1. tetragonal Na₂HgI₄ [I-4], constrained to the Ag₂HgI₄ lattice: MS2 calculated band gap 2.6 eV
2. trigonal GaAlAs₂ [P3m1]: PBE calculated band gap 0.6 eV
3. orthorhombic antimony sulfobromide [Pnma]: HSE06@PBE calculated band gap 2.3 eV [measured: band gap = 2.2 eV]
4. alpha-NaAlO2 [R-3m]: PBEsol calculated band gap 4.9 eV